DFT results

Task: estimate the r2SCAN meta-GGA result for monoclinic HfNb₂N₃ (C2/m).
Answer: D(E) averaged from about 0.4 eV below to about 0.4 eV above EF 0.292 states/eV per atom

Task: estimate the DFT (PBE) result for orthorhombic ordered PtGe₀.₅Si₀.₅ (Pmn2₁) (+0.75% equibiaxial strain in (010)) (remark: doubtful: the k-mesh, or the interpolation on it, may be too coarse).
Answer: D(E) averaged from about 0.2 eV below to about 0.2 eV above EF 0.254 states/eV per atom

Q: What does DFT (PBEsol) give for Co4HfZrSi4 (P4/mmm) (+2.4% uniaxial strain along [110])?
A: The average volume per atom is 13.2 Å^3/atom.

Task: estimate the CHGNet 0.3.0 (machine-learned potential) result for Bi2CoAlO6 (P4/mmm) (remark: without LO-TO splitting).
Answer: highest phonon wavenumber at q = 0 (without LO–TO splitting) 563 1/cm

Q: What does DFT (PBEsol) give for TiAl3-type VPd₃ (+2.4% equibiaxial strain in (001))?
A: The lattice strain Δd/d0 of the (001) planes is -2.697 %.

Task: estimate the r2SCAN meta-GGA result for triclinic ordered Hf₀.₅Zr₀.₅Cl₄ (P1̄) (-3.6% equibiaxial strain in (100)).
Answer: calculated direct band gap 3.877 eV

Q: What does rSCAN give for an ultrathin sheet of ordered W₀.₅Mo₀.₅Se₀.₅STe₀.₅ (remark: doubtful)?
A: The E_vac − E_VBM is 6.18 eV.

Q: What does PET-OMAD-S (machine-learned potential) give for tetragonal CuIn₄ (I4/mmm) (+1.5% strain applied along the [100] axis)?
A: The average volume per atom is 22.1 Å^3/atom.

Task: estimate the r2SCAN meta-GGA result for rhombohedral SrAl₂HfO₆ (R32) (at a pressure of 4 GPa).
Answer: cell length a 5.221 angstrom, lattice parameter c 12.65 angstrom, calculated density 6.939 g/cm3, average distance from each atom to its closest neighbor 1.942 angstrom, minimum first-shell distance around Al 1.839 angstrom and distance from Al to its farthest first-shell neighbor 1.943 angstrom

Measurements on PbTe (Fm-3m) at ambient pressure find a shear modulus of 21.1 GPa (300 K, from measured sound speeds, ultrasonic pulse-echo), a Young's modulus of 58 GPa, a C11 of 107.2 GPa (302 K, ultrasonic pulse-echo) and a C44 of 13.43 GPa (single crystal, 303.2 K). Measurements on PbTe (Fm-3m) at ambient pressure find a C12 of 7 GPa (single crystal, 300 K).
Q: What does WC give for cubic lead monotelluride (PbTe) (Fm3̄m) (at a pressure of 4 GPa)?
A: The Hill-averaged shear modulus GH is 33.34 GPa, the aggregate Young's modulus Y (VRH) is 85.71 GPa, the elastic stiffness coefficient c11 is 182.7 GPa, the elastic stiffness coefficient c12 is 8.42 GPa and the elastic stiffness coefficient c44 is 15.21 GPa.

Task: estimate the rev-vdW-DF2 result for tetragonal CuSnO₂ (P4mm) (-1% equibiaxial strain in (001)).
Answer: lattice strain Δd/d0 of the (001) planes 1.776 %

Q: What does LAK give for NiAs-type PtSn (P63/mmc)?
A: The D(E) averaged from about 0.2 eV below to about 0.2 eV above EF is 0.335 states/eV per atom and the mean magnitude of the group velocity on the Fermi surface is 10.86 10⁵ m/s.

Task: estimate the GFN1-xTB (tight binding) result for Ga2Al2SbAs3 (Cm) (+2.25% biaxial strain in the (010) plane).
Answer: average volume per atom 24.6 Å^3/atom

Experiment gives Ag3SbS3 (R3c) at ambient pressure a volume of 21.94 Å³/atom (diffraction).
Q: What does DFT (PBE) give for pyrargyrite silver orthothioantimonite (at a pressure of 0.5 GPa)?
A: The average volume per atom is 23.2 Å^3/atom.

In experiments on Mo3Si (Pm-3n), the volume is 14.61 Å³/atom (diffraction).
Task: estimate the LAK result for A15 trimolybdenum silicide (Pm3̄n).
Answer: average volume per atom 15.1 Å^3/atom

Experimentally, unstrained Nd2O2Se (P-3m1) has a volume of 19.12 Å³/atom (diffraction).
Task: estimate the PET-OMat-S (machine-learned potential) result for Nd2O2Se (P-3m1) (+1% biaxial strain in the (0001) plane).
Answer: average volume per atom 20.0 Å^3/atom